Calculated properties

| Formula | Space group | System | Functional | Calculated band gap [eV] | observed |
|---|---|---|---|---|---|
| Ge1 O4 Zr1 | - | film with its surfaces parallel to the (001) planes, about 11 Å thick, with S for the outermost O | HSE06@PBE | 2.35 | - |
| HfSiC2 | R3m | - | HSE06@PBE | 2.07 | - |
| zincblende ZnS (110) surface | F4̄3m | 11.4 Å film | PBE | 2.44 | bulk ZnS (β, F-43m): band gap 3.6 eV (0 K) |
| orthorhombic-I HfO2 | Pbca | (001) surface, 15.1 Å film | HSE06 | 4.85 | bulk HfO2 (phase not stated): band gap 5.68 eV (approximate value) |
| CdCl2 | P-4m2 | - | HSE06@PBE | 4.25 | CdCl2 (phase not stated): band gap 6.7 eV (35 K, approximate, onset of interband transition above exciton peak, reflectance) |
| Mg2SO | I-42d | - | LDA | 1.12 | - |
| C2 Si1 Ti1 (112̄0) surface | P3m1 | 4.8 Å film | HSE06 | 0.49 | - |
| In1 N2 Sc1 | R3̄m | - | HSE06 | 3.08 | - |
| Cd1 Se2 Zn1 | P3m1 | - | PBE | 0.60 | Cd1 Se2 Zn1 (alloy, F-43m): band gap 2.1 eV (experimental value quoted from Adachi's 2009 compilation) |
| C1 Li1 (010) surface | Immm | 4.8 Å film | PBEsol | 3.39 | - |
| Ge1 Se1 | - | two-dimensional structure | HSE06@PBE | 1.55 | - |
| Ag2 Ba1 S2 (112̄0) surface | P3̄m1 | 8.8 Å film | PBEsol | 1.01 | - |
| hydrophilite (CaCl₂) | - | (001)-oriented surface, 10.3 Å film | rSCAN | 5.67 | bulk CaCl2 (Pnnm): band gap 10.5 eV (single crystal, XPS and quantum yield) |
| Ag4SeSO8 | F222 | - | r2SCAN | 1.11 | - |
| In1 N3 Sc2 (001) surface | Immm | 19.2 Å film | LDA | 0.42 | - |
| Hf1 N6 Ti3 Zr2 (100) surface | C2/m | 4.7 Å film | optB88-vdW | 0.00 | - |